Simulation summary

NiAs-type magnesium selenide by Boltzmann equation in r2SCAN+rVV10 → share of the lattice thermal conductivity that is tunnelling between modes at 300 K by the Boltzmann equation in r2SCAN 3.00 %, ratio of the best direction's lattice thermal conductivity to the worst's at 300 K by the Boltzmann equation in r2SCAN 1.45, lattice thermal conductivity in its worst direction at 300 K by the Boltzmann equation in r2SCAN 4.70 W/(m K), mean width of the phonons, as a share of their frequency, at 300 K by the Boltzmann equation in r2SCAN 2.57 %, mean lattice thermal conductivity in r2SCAN with dispersion forces at 300 K 5.4 W/(m K)
SnRuSc2 (Fm-3m) by DFT (r2SCAN) → volume 19.1 Å³/atom
Cs(OF2)(PF6) (P-1) by r2SCAN+rVV10 → volume 15.0 Å³/atom
arsenic pentoxide (P41212) by hybrid DFT (HSE06) → energy of formation -1.12 eV/atom; vs observed: As2O5 (P212121): formation enthalpy -924.9 kJ/mol
(121) AgBaLiSiTe4 surface (I-4) by r2SCAN+rVV10 → surface energy 0.44 J/m2
WZ aluminum arsenide, temperature: 300, bands: hse06, carriers: holes, doping: 19 by AMSET (r2SCAN's bands fitted to HSE06's, with spin-orbit coupling) → Seebeck coefficient with 10¹⁹ holes per cm³ at 300 K by AMSET 261 μV/K, peak power factor with holes at 300 K by AMSET 19.2 μW/(cm K²), peak power factor with holes at 300 K by AMSET along the best axis 19.7 μW/(cm K²), ratio of the best axis's peak power factor with holes at 300 K by AMSET to the worst axis's at that doping 1.1, peak figure of merit with holes at 300 K for an assumed lattice 0.33
Pt3Cs4S5 (R-3) by DFT (r2SCAN) → volume 31.0 Å³/atom
Os4ReHf5 (R-3m) by DFT (r2SCAN) → resistivity at 300 K of a square wire 8 nm wide in r2SCAN 25.3 μΩ cm
K2TiW3O12 (Pn-3m), temperature: 600 by self-consistent phonons (a learned potential corrected by r2SCAN+U, on DFT's structure as the potential relaxed it when warm) → lowest static frequency in the superlattice at 600 K by SCPH in a potential corrected to r2SCAN+U 28 cm⁻¹, static frequency of the softest mode that doubles the cell at 600 K by SCPH in a potential corrected to r2SCAN+U 28 cm⁻¹, static frequency of the lowest optical mode at Γ at 600 K by SCPH in a potential corrected to r2SCAN+U 28 cm⁻¹, static frequency of the lowest optical mode at Γ, if it's polar, at 600 K by SCPH in a potential corrected to r2SCAN+U 28 cm⁻¹, anharmonicity σ at 600 K by SCPH in a potential corrected to r2SCAN+U 0.54, volume at 600 K by SCPH in a potential corrected to r2SCAN+U 12.99 Å³ per atom
KLiLu2O4 (R3m) by hybrid DFT (HSE06) → energy of formation -2.88 eV/atom
Bi4Ni4O11 (Pnma) by r2SCAN+U → largest atomic moment 1.67 μB, magnetisation 0.00 T, lead of parallel spins over the best other order -14.3 meV per magnetic atom
PdZn2O3 (P42/mmc) by DFT (r2SCAN) → volume 12.1 Å³/atom
Sr2BaCs (Fm-3m) by r2SCAN+rVV10 → volume 67.3 Å³/atom
rock-salt ScN (Fm-3m) by r2SCAN, harmonic → lowest optical phonon at Γ (negative if imaginary) by r2SCAN 300 cm⁻¹, highest phonon at Γ without the LO shift by r2SCAN 300 cm⁻¹, lowest phonon among the waves that double the cell (negative if imaginary) by r2SCAN 213 cm⁻¹, most imaginary phonon (negative, or 0 if there is none) by r2SCAN 0 cm⁻¹, top of the phonon spectrum by r2SCAN 673 cm⁻¹, mean phonon frequency by r2SCAN 381 cm⁻¹; vs observed: ScN (Fm-3m): highest zone-centre phonon 340.7 cm⁻¹ (film, spectroscopic ellipsometry)
Ga3InSb4 (P-43m) by r2SCAN+rVV10 → density 5.62 g/cm³, energy above competing phases 14 meV/atom, cohesive energy 3.06 eV/atom
Nb2HfScN4 (P-3m1) by DFT (r2SCAN) → shear modulus 162 GPa, Young's modulus 408 GPa